First-principles data

According to DFT-PBEsol, rhombohedral rubidium cadmium arsenide (Rb$_4$CdAs$_2$) (R$\bar{3}$m, No. 166) (remark: doubtful) has an ε$_∞$ (isotropic average) of 5.371 and a mean long-wavelength refractive index of 2.317.
According to DFT-r2SCAN, hexagonal hafnium cobalt selenide (Hf$_6$CoSe$_2$) (P$\bar{6}$2m, No. 189) (uniaxial [1$\bar{1}$00] strain of +0.8%) has an electronic DOS in a window of about ±0.2 eV centered on the Fermi energy of 0.484 states/eV per atom, an elastic strain energy of 0.560 meV/atom and a σ$_{uniaxial}$ (tensile > 0) of 1.309 GPa.
According to B3LYP, Cd4ZnHgTe6 (P1) has a theoretical electronic band gap of 1.54 eV.
According to HSE03, tetragonal MnCo$_2$Pt$_9$ intermetallic (P4/mmm, No. 123) has a net magnetic moment μ of 0.94 μB per atom.
At the DFT-HSE06 level, rhombohedral Pd$_4$Tl$_3$ intermetallic (R$\bar{3}$, No. 148) shows a theoretical electronic band gap of 0.00 eV.
According to DFT-r2SCAN, Cu2AlIn5P4S4 (I-42m) has a theoretical electronic band gap of 0.60 eV.
At the r2SCAN+rVV10 level, rhombohedral CaAsS$_3$ (R$\bar{3}$, No. 148) shows a theoretical electronic band gap of 2.40 eV.
At the revPBE0 level, Cu2ZnZrSe4 (Aem2) shows a theoretical electronic band gap of 1.15 eV.
Measurements on NbC (Fm-3m) find a shear modulus of 167 GPa (average shear modulus), a Young's modulus of 580 GPa, a C11 of 620 GPa (rock salt, single crystal) and a C12 of 200 GPa (rock salt, single crystal). At the DFT (LDA) level, rock-salt NbC (Fm$\bar{3}$m, No. 225) shows an electronic DOS in a window of about ±0.2 eV centered on the Fermi energy of 0.361 states/eV per atom, a mean carrier speed at the Fermi energy of 8.113 10⁵ m/s, an arithmetic mean of the Voigt and Reuss shear moduli of 216.6 GPa, a VRH Young's modulus of 534.0 GPa, a second-order elastic constant C$_{11}$ of 730.0 GPa and a second-order elastic constant C$_{12}$ of 134.3 GPa.
According to vdW-DF-C09, wolframite-type TaScO$_4$ (P2/c, No. 13) (remark: doubtful) has an electron effective mass of 1.60 m0.
According to DFT-PBEsol, rhombohedral potassium cadmium chloride (K$_4$CdCl$_6$) (R$\bar{3}$c, No. 167) ((0001) in-plane biaxial strain of +3%, no out-of-plane cell relaxation) has a theoretical electronic band gap of 3.97 eV.
According to DFT-r2SCAN, rhombohedral Pb$_7$S$_3$SeTe$_3$ (R3m, No. 160) (-1.5% isotropic strain within the (10$\bar{1}$0) plane) has a length of lattice vector c of 74.44 Å, a mass density of 7.972 g/cc, a mean nearest-neighbour distance of 3.072 Å, a smallest first-neighbour distance of sulfur of 2.978 Å, a maximum distance from S to its first-shell neighbors of 3.043 Å and a strain perpendicular to the (10$\bar{1}$0) plane of 1.375 %.
According to PBEsol+U, Sc2VPO8 (I-4m2) (at 3 GPa) has a m$_h$* (harmonic average over directions) of 4.880 m0.
At the DFT (LDA) level, a sheet of Ge2SeTe (-1.5% uniaxial strain along a shortest lattice vector) shows an electron effective mass of 0.11 m0.
According to optB86b-vdW, tetragonal MgNi$_4$Zn$_3$ intermetallic (P4/mmm, No. 123) has a ΔH$_f$ of -0.25 eV/atom.
Experimentally, WO3 (P21/c) has a refractive index of 2.3. At the TPSSh level, tetragonal WO$_3$ (P4/ncc, No. 130) (remark: doubtful: the cell's symmetry or starting geometry may have kept it from a lower structure) shows a threshold energy for strong absorption (10 per micrometer) of 2.607 eV, a R at 589 nm of 23.50 %, a RI at 589 nm of 2.881, an extinction coefficient at 589 nm of 0.021, a RI at 193 nm of 1.158 and an extinction coefficient at 193 nm of 1.812.
Measurements on ZrB12 (Fm-3m) find a highest zone-centre phonon of 1090 cm⁻¹ (single crystal, polarised Raman scattering). At the DFT-PBEsol level, cubic zirconium boride (ZrB$_{12}$) (Fm$\bar{3}$m, No. 225) (remark: without LO-TO splitting) shows a highest-frequency Γ mode without LO–TO splitting of 1101 cm^-1.
According to DFT-PBEsol, orthorhombic AlGa$_5$P$_4$Sb$_2$ (Pmm2, No. 25) has a volume per atom of 22.7 Å^3/atom.
According to r2SCAN+SOC, tetragonal hafnium ruthenium silicide (HfRu$_5$Si$_4$) (P4/mmm, No. 123) has an electronic DOS in a window of about ±0.2 eV centered on the Fermi energy of 0.277 states/eV per atom.
According to MACE-MPA-0 (machine-learned potential), rhombohedral hafnium nitride (Hf$_4$N$_3$) (R$\bar{3}$m, No. 166) ((0001) in-plane biaxial strain of +3%, no out-of-plane cell relaxation) has an elastic strain energy of 37.42 meV/atom and a direction-averaged in-plane stress σ$_{ip}$ (positive for tension) of 14.15 GPa.
At the DFT-r2SCAN level, orthorhombic CaLaAlSn intermetallic (Amm2, No. 38) shows a volume per atom of 30.3 Å^3/atom.
According to DFT-r2SCAN, orthorhombic PtCu$_3$ intermetallic (Pmm2, No. 25) (uniaxial [010] strain of -3%) has a volume per atom of 12.5 Å^3/atom.
At the DFT-HSE06 level, Y2Pt3PdAl2 (P3m1) (-1.5% uniaxial strain along [0001], other dimensions held) shows an electronic DOS in a window of about ±0.2 eV centered on the Fermi energy of 0.445 states/eV per atom.
At the DFT-PBEsol level, trigonal indium scandium aluminum nitride (InScAl$_2$N$_4$) (P3m1, No. 156) shows a m$_h$* (harmonic average over directions) of 0.578 m0, an arithmetic mean of the Voigt and Reuss shear moduli of 63.15 GPa, a VRH Young's modulus of 168.0 GPa, a second-order elastic constant C$_{11}$ of 266.8 GPa and a second-order elastic constant C$_{12}$ of 112.7 GPa.